Computed values

formula	space group	theory	remark	average volume per atom [Å3/atom]	lab value
Y3RuAl3Sn2	P-62m	PET-MAD-S 1.6 (machine-learned potential)	-	22.0	-
CoPdZrSi2	F222	HSE	-	14.3	-
diniobium pentoxide	C2/m, #12	r²SCAN	doubtful: a label or description may not fit the structure that was computed	17.2	Nb2O5 (C2/c): volume 11.91 Å³/atom (diffraction)
Pd1 Rh1 Y2	Fm-3m, #225	r²SCAN	-	20.6	-
Mg2 Pd9 W1	P4/mmm, #123	GGA-PBEsol	-	14.8	-
ordered HfSi0.75Ge0.25	Pm-3m, #221	r²SCAN	-	19.2	-
Ba2IrNiZn6	R-3m	GGA-PBEsol	-	20.8	-
CsPrS2	R-3m	GGA-PBEsol	-	30.0	-
PtPd2Te6	R-3	PET-MAD-S 1.6 (machine-learned potential)	-	25.7	-
Ga2 Hg1 Se2 Te2	P1, #1	DFT-LDA	-	28.0	-
zinc telluride	Pmmn, #59	r²SCAN	-	30.9	ZnTe (F-43m): volume 28.08 Å³/atom (diffraction)
Cd2Zn3Hg3S6Se2	P1	GGA-PBEsol	-	23.6	-
Nb8 Ta1 Ti2	C2/m, #12	r2SCAN+D3(BJ)-ATM	-	17.7	-
Bi1 In1 Te2	R3m, #160	HSE	-	35.2	-
BaSrLaTaO6	Cm	WC	-	15.5	-
Pt12 W1	Im-3, #204	GGA-PBEsol	-	15.6	-